DFT results

## Rb2TiBrCl5 (I4mm), +2.25% uniaxial strain along [110]
mTASK results
calculated minimum vertical band gap: 2.887 eV

## C10H7F2N3O (#2)
HSE06+D3 results
calculated minimum vertical band gap: 4.478 eV

## C4S6 (#14), -2% biaxial strain parallel to (010)
DD-RSH-CAM results
calculated minimum vertical band gap: 3.285 eV

## Cs2HAuCl6 (#139)
r2SCAN results
calculated minimum vertical band gap: 1.938 eV

## C2H5PO2 (#1), at p = 4 GPa
HSE06+D3(BJ) results
calculated minimum vertical band gap: 6.316 eV

## BaNb2O6 (Pmma), +1.6% biaxial strain in the (010) plane
HSE06 results
calculated minimum vertical band gap: 3.868 eV
expt.: unstrained BaNb2O6 (C2221): band gap = 3.77 eV (powder, diffuse reflectance)

## chalcopyrite AlCuS2, [100], [001] shear strain component = +4.5%
sX-LDA results
calculated minimum vertical band gap: 3.168 eV
expt.: unstrained AlCuS2 (chalcopyrite, I-42d): band gap = 3.5 eV (298 K)

## AlSeF (#12)
PBEsol results
calculated minimum vertical band gap: 3.321 eV

## ZnPbSeTe (#9), lattice fixed to that of CdZnSeTe
r2SCAN0 results
calculated minimum vertical band gap: 2.213 eV

## Be2ZnS3 (#9)
SCAN results
calculated minimum vertical band gap: 3.774 eV

## Tl2PbCaSe2I2 (#160), lattice fixed to that of CaPbTl2Se2Br2
mTASK results
calculated minimum vertical band gap: 2.644 eV

## Zr2SiGeO8 (#119)
SCAN+rVV10 results
calculated minimum vertical band gap: 5.500 eV

## Bi2Te3O10 (#15), -2.25% biaxial strain parallel to (001)
DSH results
calculated minimum vertical band gap: 4.912 eV

## C8H12O4 (#2), at p = 8 GPa
TASK results
calculated minimum vertical band gap: 3.811 eV

## orthorhombic Cu2BaSe2, +2.4% biaxial strain parallel to (001)
HSE06 results
calculated minimum vertical band gap: 1.706 eV
expt.: unstrained Cu2BaSe2 (Pnma): band gap = 1.63 eV (diffuse reflectance)

## C10H4F2O2S (#62)
HSE06+D3 results
calculated minimum vertical band gap: 4.674 eV